Simulation summary

Task: estimate the DD-PBE0 result for LiCaBr3 [R3c].
Answer: calculated energy band gap 7.2 eV

Q: What does MS-B86bl give for Ag₂NiSn [P4/mmm] (in the unit cell of Cu₂NiSn)?
A: The net spin moment is 0.0 Bohr magnetons per atom.

Q: What does PET-MAD-S 1.6 (machine-learned potential) give for BaF₆W [R3̄m] (remark: without LO-TO splitting)?
A: The highest Γ-point phonon frequency is 663 cm^-1.

Q: What does DFT (r2SCAN) give for CGe₂Si₄Sn [Pm] (+2% biaxial strain in (001), no Poisson relaxation) (remark: without LO-TO splitting)?
A: The highest Γ-point phonon frequency is 726 cm^-1.

Q: What does DFT (r2SCAN) give for Mg2HgZnSe4 [Pmm2]?
A: The density ρ is 5.017 g/cm^3, the average distance from each atom to its closest neighbor is 2.527 Å, the unit cell dimension a is 4.194 Å, the b is 8.435 Å, the unit-cell parameter c is 5.899 Å and the mean nearest-neighbour (NN) distance of selenium for a coordination number of 4 is 2.571 Å.

Task: estimate the DFT (LDA) result for HgO₄W [I4₁/a].
Answer: calculated smallest direct gap 1.957 eV

Q: What does hybrid DFT (HSE06) give for CuGaPt₂ [I4/mmm] (remark: doubtful: it includes the strain energy of another functional's geometry)?
A: The formation energy per atom is -0.6 eV per atom.

Task: estimate the SevenNet-0 (machine-learned potential) result for CsCl-type InRh [Pm3̄m] (biaxial ε∥ = -3%, (001) plane) (remark: without LO-TO splitting).
Answer: highest Γ-point phonon frequency 169 cm^-1

Task: estimate the SG4 result for SbNbO4 [Cmc21] (-0.8% biaxial strain in the (001) plane).
Answer: calculated smallest direct gap 2.342 eV
When unstrained SbNbO4 (Pna21) is measured, the band gap is 3.12 eV (powder).

Q: What does DFT-PBEsol give for PdPtSi₄ [P4/mmm]?
A: The bulk modulus is 152 GPa.

Q: What does hybrid DFT (HSE06) give for Ba₂O₅Sc₂ [P4/mmm]?
A: The frequency of the lowest Γ-point optical mode (negative values denote imaginary frequencies) is 66.83 cm^-1.

Task: estimate the PBE0 result for H₄S₃SeSr₂ [Cm] (uniaxial strain ∥ [001]: -3%).
Answer: calculated energy band gap 5.0 eV

Task: estimate the DFT (r2SCAN) result for Al₆CoSi₂ [P6̄2m].
Answer: resistivity ρ at 300 K 12 micro-ohm cm

Task: estimate the DFT (LDA) result for GaP3 [R-3m].
Answer: calculated energy band gap 0.0 eV

Task: estimate the DFT (r2SCAN) result for Au₂CuNb₃Zn₆ [Cmmm].
Answer: distance from copper to the furthest atom in its first coordination sphere 2.779 Å

Q: What does MS0 give for MgSr2Zn [Fm-3m]?
A: The V/N is 34 Å^3/atom.

Task: estimate the DFT (r2SCAN) result for AuGaS₂ [Cc].
Answer: Debye temperature from elastic constants 204.1 K

Q: What does HISS give for GeLi₂Te₄Zn [I4̄]?
A: The me* is 0.57 m_e.

Task: estimate the DFT (r2SCAN) result for AsMgO₃ [R3̄].
Answer: density ρ 4.650 g/cm^3, average distance from each atom to its closest neighbor 1.913 Å, unit cell dimension a 5.242 Å, unit-cell parameter c 13.25 Å and average nearest-neighbor distance at the 6-coordinate As site 2.000 Å

Q: What does BEEF-vdW give for Ba₂NbO₆Sn [Fm3̄m]?
A: The formation energy per atom is -2.6 eV per atom.

Q: What does DFT (r2SCAN) give for Al₂NP [Pmn2₁] (biaxial ε∥ = -2%, (001) plane) (remark: without LO-TO splitting)?
A: The highest Γ-point phonon frequency is 674 cm^-1.

Q: What does PET-OMat-S (machine-learned potential) give for rutile NbO₂ (at a pressure of 2.5 GPa)?
A: The V/N is 12 Å^3/atom.
Experiment gives NbO2 (I41/a) at ambient pressure a volume of 11.59 Å³/atom (diffraction).

Task: estimate the DFT-PBEsol result for Co8N [Fm-3m] (+1.5% shear strain between [001] and [110]).
Answer: frequency of the lowest Γ-point optical mode (negative values denote imaginary frequencies) 115.8 cm^-1

Task: estimate the DFT (r2SCAN) result for K₄NiS₈Sb₂ [P1̄].
Answer: V/N 29 Å^3/atom